Calculated properties

formula & symmetry & case & method & remark & result & measured \\
\hline
yttrium sesquiselenide (Y₂Se₃) & C2/m, No. 12 & - & PET-OMAD-S (machine-learned potential) & - & V/N 28 Å³ per atom & - \\
ordered Sc₀.₂In₀.₈N & I4̄m2, No. 119 & - & r2SCAN & - & V/N 15 Å³ per atom & - \\
Ta₂Se₅ & C2/m, No. 12 & - & HSE06 & doubtful: it includes the strain energy of another functional's geometry & heat of formation -0.5 eV atom⁻¹ & - \\
Mg₆PtIn₂ & P6̄2m, No. 189 & - & SCAN & doubtful & average DOS within approximately ±0.2 eV of the Fermi level 0.314 states/eV per atom & - \\
HfZrSi & P4/nmm, No. 129 & on the lattice of HfTiSi & HSE06 & without LO-TO splitting & maximum zone-center phonon frequency (no LO-TO splitting) 409 cm⁻¹ & - \\
Al₅N₂PAs₂ & R3m, No. 160 & - & PET-OMat-S (machine-learned potential) & without LO-TO splitting & maximum zone-center phonon frequency (no LO-TO splitting) 681 cm⁻¹ & - \\
antiperovskite Sr3PbO & Pm-3m & - & AM05 & - & V/N 27 Å³ per atom & volume = 27.32 Å³/atom (diffraction) \\
Ca₃MgCu₂ & P4/mmm, No. 123 & +0.5% biaxial strain in the (100) plane & LDA & - & average DOS within approximately ±0.2 eV of the Fermi level 0.815 states/eV per atom; E_strained − E_unstrained 0.237 meV/atom; mean biaxial stress (tension positive) 0.337 GPa & - \\